Bi4Ca2MnZr (P-4m2, #115) by r2SCAN (remark: doubtful: it includes the strain energy of another functional's geometry) => energy of formation -0.50 eV per atom
BiO8V2Y (I-4, #82) by MACE-MPA-0 (machine-learned potential) => volume 12.8 Å³ per atom
O8Ta3W (P2/m, #10) by SevenNet-l3i5 (machine-learned potential) (remark: doubtful: it relaxed to a cell whose proportions differ from the given one's by over 8%; without LO-TO splitting) => top optical phonon 805 cm⁻¹
LiNbO3 (lithium niobate) (P4/mbm, #127) by HSE06@PBE => computed smallest direct gap 4.003 eV [observed: LiNbO3 (R3c): smallest direct gap = 4.12 eV (optical absorption)]
Pt3Sc (Pm-3m, #221), at the lattice parameters of ScGa3 by PBE => density of states within about 0.2 eV of the Fermi level 0.814 states/eV per atom, mean Fermi velocity 3.519 10⁵ m/s, shear modulus (Hill average) 63.37 GPa, Young's modulus (Hill average) 162.3 GPa, elastic constant C11 189.4 GPa, elastic constant C12 90.39 GPa
Al2CsGe2La (Pmm2, #25), (001) biaxial strain, ε = +2.4% by PBEsol => density of states within about 0.2 eV of the Fermi level 0.583 states/eV per atom
Si6TaWZr (P2, #3) by r2SCAN => density of states within about 0.2 eV of the Fermi level 0.287 states/eV per atom
InAlAsSb (R3m), -1% uniaxial strain along [0001] by PBE => volume 29.7 Å³ per atom
AuAg9In2 (Cmmm), +1.2% biaxial strain in the (001) plane by PBE (remark: doubtful) => energy relative to the unstrained cell 0.969 meV/atom
BaTiO3 (BTO) (Amm2, #38) by PBE => volume 13.5 Å³ per atom [observed: volume = 12.87 Å³/atom (diffraction)]
In8N7Sb (Cm, #8) by HSE06 => computed band gap 0.00 eV
BaS2Sn (P21/c, #14), uniaxial strain ε = +2% along [010] by rev-vdW-DF2 => mean electron mass 0.62 electron masses
CCaFKO3 (P-6m2, #187), (0001) biaxial strain, ε = -1% by HSE06@PBE => computed smallest direct gap 6.211 eV
W2MoS3Se3, sheet, +2.4% uniaxial strain in its plane, at right angles to a shortest lattice vector by PBEsol (remark: doubtful) => ionization potential 5.39 eV
L12 LaPb3 (Pm-3m, #221) by PBE => lowest optical phonon at the zone centre (negative if imaginary) 54.49 cm⁻¹
A15 vanadium-gallium, (001) biaxial strain, ε = +2% by PET-OMat-S (machine-learned potential) => energy relative to the unstrained cell 3.657 meV/atom, mean in-plane stress, positive in tension 2.980 GPa
InN4V3 (Pm-3m, #221) by r2SCAN (remark: not the ground state; doubtful) => bulk modulus 237 GPa
NbO5Ta (I4mm, #107) by PBE0@PBE => computed smallest direct gap 3.833 eV
NiPtAgAl (F-43m) by AM05 => volume 13.9 Å³ per atom
CdSb (Pbca), +1.5% biaxial strain in the (001) plane by vdW-DF-C09 => energy relative to the unstrained cell 2.906 meV/atom, mean in-plane stress, positive in tension 1.076 GPa
CCr5Pd15 (P4/mmm, #123) by PBE => net moment 0.79 μB per atom
Cd2FN (R-3m, #166), uniaxial strain ε = +1% along [0001] by PBEsol => lattice constant a 3.430 Å, lattice constant c 16.70 Å, density 7.553 g/cm³, mean distance to the nearest neighbour 2.365 Å, shortest distance from F to its first shell of neighbours 2.550 Å, longest distance from F to its first shell of neighbours 2.550 Å
SrFePt (Imma), +1.2% uniaxial strain along [100] by PBEsol => lattice constant a 5.205 Å, lattice constant b 5.665 Å, lattice constant c 7.590 Å, density 10.05 g/cm³, mean distance to the nearest neighbour 2.805 Å, shortest distance from Sr to its first shell of neighbours 3.111 Å
N6Ti3VW2 (Amm2, #38) by PBE => volume 9.6 Å³ per atom